| Formula | Symmetry | System | Functional | Remark | Electron affinity (EA) [eV] | experimental value |
|---|---|---|---|---|---|---|
| SnGeSe4 | C2/c | sheet, 2 layers | HSE12 | - | 5.3 | - |
| ε-InSe | P-6m2 | sheet, 3 layers | LDA | - | 5.0 | InSe (layered, R3m): electron affinity = 4.45 eV (few layers) |
| monoclinic SrIn2I4(100) surface | C2/m, #12 | film thickness 6.1 Å | PBEsol | - | 3.3 | - |
| LuTlPo2 | R-3m | (11-20) surface, 4.4 Å film | PBEsol | - | 3.6 | - |
| rhombohedral NaCd4As3(11-20) surface | R-3m, #166 | film thickness 8.9 Å | HSE06 | - | 4.1 | - |
| Sr5Se4Te | I4/m | (001) surface, 6.3 Å film | BEEF-vdW | - | 2.4 | - |
| molybdenum dioxydichloride (MoO2Cl2) | - | freestanding sheet | PBEsol | - | 5.9 | - |
| Hf4S4Te3Se | - | sheet | r²SCAN | - | 4.8 | - |
| TaGaOCl4 | C2 | sheet, 3 layers | PBEsol | - | 5.2 | - |
| monoclinic aluminum orthoniobate (AlNbO4) | C2/c, #15 | (010) face, film thickness 10.1 Å | HSE06 | - | 3.5 | - |
| rhombohedral CsClF6(11-20) surface | R-3m, #166 | film thickness 5.7 Å | SG4 | - | 4.4 | - |
| tetragonal Ga2GeSe(110) surface | I-42d, #122 | film thickness 4.0 Å | HISS | - | 3.5 | - |
| ZrSn4S10 | C2/m | sheet, 2 layers | EV93 | - | 5.1 | - |
| monoclinic Li2Ba2ZrS5(010) surface | C2/m, #12 | film thickness 6.0 Å | optB88-vdW | - | 4.1 | - |
| BiSbSeTe2 | Cm | sheet, 2 layers | r²SCAN+rVV10 | doubtful | 5.1 | - |
| orthorhombic MgPb2S3(010) surface | Immm, #71 | film thickness 11.5 Å | r²SCAN | - | 3.1 | - |
| cubic Rb3CoH6(110) surface | Fm-3m, #225 | film thickness 6.0 Å | r²SCAN | - | 0.9 | - |
| monoclinic AgVF6(100) surface | C2/m, #12 | film thickness 7.8 Å | PBEsol | - | 6.5 | - |
| orthorhombic Ga3NP2(010) surface | Imm2, #44 | film thickness 21.9 Å | HSEsol | - | 4.7 | - |
| tetragonal Rb2K2OBr2(001) surface | I4/mmm, #139 | film thickness 8.6 Å | MVS | - | 0.5 | - |
| orthorhombic HCdOF(010) surface | Pmn2_1, #31 | film thickness 11.0 Å | r²SCAN+rVV10 | - | 4.5 | - |
| orthorhombic Cu2HgSiSe2Te2(110) surface | Fmm2, #42 | film thickness 5.9 Å | r²SCAN | - | 5.1 | - |
| GaTe | R-3m | sheet, 2 layers | rVV10 | - | 4.4 | - |
| monoclinic Ca2Hf3O8(100) surface | C2/m, #12 | film thickness 5.2 Å | HSE06 | - | 0.7 | - |